First-principles data

- 3C-SiC (F-43m), +3% (110) biaxial strain, out-of-plane dimension fixed: SevenNet-l3i5 (machine-learned potential) elastic strain energy 27.95 meV per atom, average in-plane stress (tensile positive) 13.60 GPa
- LaAl<sub>2</sub>Sb<sub>2</sub> (P-3m1): PET-OMat-S (machine-learned potential) formation energy from the elements -0.4 eV per atom
- CuAu-ordered In<sub>0.5</sub>Ga<sub>0.5</sub>Sb: LDA formation energy from the elements -0.1 eV per atom
- CaNi<sub>2</sub>Si<sub>2</sub> (I4/mmm): PBE formation energy from the elements -0.6 eV per atom
- MgTe (F-43m): PBEsol (remark: without LO-TO splitting) ω<sub>max</sub>(Γ) 238 cm⁻¹ [experiment: MgTe (phase not stated): zone-centre TO phonon = 235 cm⁻¹ (300 K, Raman spectroscopy)]
- hafnon (HfSiO<sub>4</sub>): HSE06 calculated lowest direct bandgap 7.677 eV
- zinc-blende CdTe (F-43m), +3% biaxial strain in the (001) plane: LDA elastic strain energy 7.486 meV per atom, average in-plane stress (tensile positive) 1.239 GPa
- ZnSiN<sub>2</sub> (P3m1): PBEsol (remark: doubtful) mean electronic dielectric constant ε<sub>∞</sub> 5.886, zero-frequency electronic refractive index (directional average) 2.426 [experiment: ZnSiN2 (Pna21): refractive index = 2.205 (film, at 676.4 nm, along c, TE max guided mode, assumed to be n_z)]
- D022 TaAl<sub>3</sub> (I4/mmm): rev-vdW-DF2 atomic volume 16 Å3/atom [experiment: volume = 15.75 Å³/atom (293 K, diffraction)]
- TiNbCN (P4/mmm): MACE-MPA-0 (machine-learned potential) bulk modulus B<sub>0</sub> 295 GPa
- B<sub>3</sub>N<sub>2</sub>P (I-4m2): PBEsol (remark: without LO-TO splitting) ω<sub>max</sub>(Γ) 1036 cm⁻¹
- ZB GaAs, P = 3 GPa: r2SCAN atomic volume 22 Å3/atom [experiment: GaAs (F-43m) at ambient pressure: volume = 22.59 Å³/atom (diffraction)]